At the r²SCAN+rVV10 level, monoclinic Fr6AlSb3 (space group #11) shows a net magnetization of 0.00 μ_B/atom.

At the DFT (r2SCAN) level, a V_O^0 center in triclinic scandium zirconate (space group #2) shows a ΔM_tot per vacancy of 0.00 Bohr magnetons.

According to an estimate of Ce³⁺'s light (r²SCAN+U ΔSCF and a learned potential's force constants), Sr3Al2Hf2SiO12 (space group I41/acd) has a predicted Stokes shift ΔS of the Ce³⁺ activator of 0.29 eV and an estimated spectral width of each of the two luminescence bands of trivalent cerium at 300 K of 231 meV.

According to DFT (r2SCAN), a (0001)-oriented surface of rhombohedral Ni3ZnGa3Sn (space group #166) (slab: large) has a r²SCAN adsorption energy of H of 0.14 eV, a r²SCAN adsorption energy of CO of -0.52 eV and a r2SCAN adsorption energy of H relative to that of CO of 0.66 eV.

At the DFT (r2SCAN) level, Nb2Mo2MnBeAlSi (space group Fmmm) shows a mean atomic volume of 14.4 Å³ per atom.

At the DFT (r2SCAN) level, triclinic BaLa12Sn2MoO24 (space group #2) shows a ΔH_f of -3.21 eV per atom.

According to hybrid DFT (HSE06), wurtzite GeSi (space group P63mc) has a calculated smallest valence-to-conduction band separation at the same k-point of 1.12 eV and a calculated band gap including spin-orbit coupling of 0.89 eV. Experiment gives Si0.5Ge0.5 (alloy, amorphous) an optical gap of 1.43 eV (film, hydrogenated a-Si,Ge:H, about 50 at.% Ge, magnetron sputtered, Tauc plot).

According to DFT (r2SCAN), a (130)-oriented surface of orthorhombic Ti5NbN4 (space group #47) has a work function φ of 3.17 eV.

At the DFT (r2SCAN) level, trigonal RhCu3H (space group #156) shows a mean atomic volume of 10.2 Å³ per atom.

According to DFT (r2SCAN), orthorhombic NbMoAl6 (space group #65) has a bulk elastic modulus of 144 GPa.

At the DFT (r2SCAN) level, rhombohedral silver bismuth sulfide (space group #166) shows a high-frequency dielectric constant ε_∞ (r2SCAN) of 15.02.

At the r²SCAN+rVV10 level, tetragonal NaLiMgSnSe4 (space group #82) shows a net magnetization of 0.00 μ_B/atom.

At the DFT (r2SCAN) level, rhombohedral Cu6Be17Ga (space group #160) shows a ΔH_f of -0.10 eV per atom.

At the DFT (r2SCAN) level, rhombohedral CaSc8In22TcS48 (space group #146) shows a ΔH_f of -1.11 eV per atom.

According to r²SCAN+rVV10, rhombohedral copper monotelluride (space group #160) has a modulus of rigidity (G) of 8 GPa and an E of 23 GPa.

According to HSE06+D3, monoclinic AsPS3 (space group #14) has a calculated E_g of 2.82 eV.

According to DFT (r2SCAN), Na14Li (space group I4/m) has a ΔH_f of 0.01 eV per atom.

At the hybrid DFT (HSE06) level, monoclinic CuGaBPO6 (space group #9) shows a mean atomic volume of 15.0 Å³ per atom.

At the DFT (r2SCAN) level, tetragonal In30SnMoO32 (space group #99) shows a largest atom-resolved magnetic moment of 1.71 Bohr magnetons, a saturation magnetisation μ_0M_s of 0.00 T, an absolute value of the spin polarization at E_F of 0.00 % and a min(E_non-FM) − E_FM of -7 meV per magnetic atom.

At the DFT (r2SCAN) level, a (031)-oriented surface of orthorhombic Ni3Ir13 (space group #38) shows a surface energy per unit area of 2.55 J m-2.

According to DFT (r2SCAN), a (001)-oriented surface of tetragonal Ba2GaIrO2 (space group #129) has a work function φ of 1.11 eV.

According to DFT (r2SCAN), tetragonal SrCa2Ru2Al2B (space group #123) has a net magnetization of 0.00 μ_B/atom.

According to DFT (r2SCAN), tetragonal Hf4N5 (space group #87) has a modulus of rigidity (G) of 150 GPa and an E of 369 GPa.

At the DFT (r2SCAN) level, a (3-1-21)-oriented surface of rhombohedral Ra9Pd6O2 (space group #148) shows a surface energy per unit area of 0.42 J m-2.

At the the study of a defect (r²SCAN+rVV10, against HSE06's band edges) level, a Pd_Ag center in monoclinic Li7Ag5Sc4Sn4O20 (space group #12) shows a defect formation enthalpy at mid-gap E_F under the growth conditions most favourable to the defect of 1.38 eV.

At the DFT (r2SCAN) level, hexagonal VReSi4 (space group #181) shows a net magnetization of 0.00 μ_B/atom.

According to DFT (r2SCAN), rhombohedral PrPaO4 (space group #166) (remark: 4f levels left out) has a calculated E_g of 3.67 eV.

According to DFT (r2SCAN), Hf6Tl4B3 (space group P-3m1) has a bulk elastic modulus of 101 GPa.

At the DFT (r2SCAN) level, rhombohedral BaSr2V2O8 (space group #166) shows a mean atomic volume of 14.5 Å³ per atom.

According to DFT (r2SCAN), triclinic Cr8Se13 (space group #2) has a modulus of rigidity (G) of 33 GPa and an E of 82 GPa.

According to DFT (r2SCAN), WMoO6 (space group P-1) has a ΔH_f of -2.19 eV per atom.

At the DFT (r2SCAN) level, wülfingite (zinc hydroxide) shows a ρ of 3.15 g/cm3, a decomposition energy (negative if stable) of -1 meV per atom and a crystal binding energy relative to isolated atoms of 3.65 eV per atom. When it is measured, the density is 3.053 g/cm³ (orthorhombic, 298 K).